Computed values

Calculations on CoNi₅ in C2/m with GGA-PBEsol yield a shortest Ni–neighbor distance in the first coordination shell of 2.433 Å and a first-shell Ni bond distance (max.) of 2.454 Å. With HSE06, we obtain for Bi₄Sn₃ in P4̄3m (at 2 GPa) a computed direct gap Eg,dir of 0.497 eV. With GGA-PBEsol, we obtain for Mg₂SSeTe₆Zn₆ in Cm a computed band gap Eg of 1.31 eV. With SOGGA, we obtain for C₈H₁₀N₂O₆ in P1 (-1.2% uniaxial strain along [100]) a computed direct gap Eg,dir of 2.740 eV. With GGA-PBEsol, we obtain for C₄Mo₃Ti₃ in P3m1 an average DOS within approximately ±0.2 eV of the Fermi level of 0.731 states/eV per atom. With MACE-MPA-0 (machine-learned potential), we obtain for CoNi₂RuSi₈ in R3̄m a C44 of 44.98 GPa, a Voigt-Reuss-Hill Poisson ratio ν_VRH of 0.392, a longitudinal acoustic velocity (polycrystalline average) of 6.595 km/s, a vt (polycrystal) of 2.779 km/s and a θD^el of 390.8 K. In experiments on unstrained O3RuSr (Pnma), the volume is 12.08 Å³/atom (diffraction). Calculations on O₃RuSr in I4/mcm (-1.2% biaxial strain in the (100) plane) with PET-OMat-S (machine-learned potential) yield an atomic volume of 12.3 A^3/atom. With HSE06+D3(BJ), we obtain for C₁₆H₄Cl₄N₄ in P1̄ (+1% biaxial strain in the (001) plane, other dimensions held) an average electron effective mass of 4.25 m_0. Calculations on AlRhH6 in R-3m with GGA-PBEsol yield an average DOS within approximately ±0.2 eV of the Fermi level of 0.141 states/eV per atom. With MACE-MPA-0 (machine-learned potential), we obtain for Co₂Pd₃ in C2/m a lowest zone-centre optic mode frequency (negative when imaginary) of 115.1 cm-1. Calculations on trigonal BaSi₂ (-3% uniaxial strain along [1-100]) with GGA-PBEsol yield an average DOS within approximately ±0.2 eV of the Fermi level of 0.350 states/eV per atom, a Fermi-surface average of vF of 5.918 10⁵ m/s, an E(ε) − E(0) of 6.584 meV/atom and a uniaxial stress (+ tensile, − compressive) of -2.750 GPa. Calculations on Au₂Ti in P6/mmm with GGA-PBEsol yield a θD^el of 224.8 K. Calculations on MgCd3Zn2Se6 in Cm (-1.5% biaxial strain in the (001) plane) with HSE06 yield a computed band gap Eg of 1.97 eV. Calculations on Ge₂LaPdPt in I4̄m2 with AM05 yield a computed band gap Eg of 0.00 eV. Calculations on Al₂AsGa₄Sb₅ in C2 (+1% biaxial strain in the (001) plane) with GGA-PBEsol yield a hole eff. mass (directional harmonic avg.) of 0.060 m_0, an E(ε) − E(0) of 1.592 meV/atom and a mean biaxial stress (tension positive) of 1.007 GPa. Calculations on ScPt2Ga in P4/mmm with GGA-PBEsol yield a C33 of 339.2 GPa, a C44 of 47.22 GPa, a Voigt-Reuss-Hill Poisson ratio ν_VRH of 0.364, a longitudinal acoustic velocity (polycrystalline average) of 4.265 km/s, a vt (polycrystal) of 1.971 km/s and a θD^el of 262.4 K. Calculations on HgMgZr in P4/nmm (on the lattice of MgZrZn) with GGA-PBEsol yield a compression modulus of 111 GPa. Calculations on RuPd3Co2Si3 in Amm2 with GGA-PBEsol yield an enthalpy of formation of -0.51 eV per atom. Calculations on CGeY₃ in Pm3̄m with r²SCAN yield an average DOS within approximately ±0.2 eV of the Fermi level of 0.425 states/eV per atom. Calculations on SSn₂ in P6₃/mmc with GGA-PBEsol yield an average DOS within approximately ±0.2 eV of the Fermi level of 0.371 states/eV per atom. With r2SCAN-L, we obtain for BiIn in I4/m an average DOS within approximately ±0.2 eV of the Fermi level of 0.524 states/eV per atom. With LDA, we obtain for MnFe8Pd3 in Pmmm a computed band gap Eg of 0.00 eV. With PET-OMat-S (machine-learned potential), we obtain for Ge₃NiY₂ in P6/mmm (+1.5% biaxial strain in the (11-20) plane) an E(ε) − E(0) of 4.402 meV/atom and a mean biaxial stress (tension positive) of 2.319 GPa. With RPA@r2SCAN, we obtain for CO₂ in Fm3̄m a relative energy vs. the Cc polymorph of 3264 meV/atom.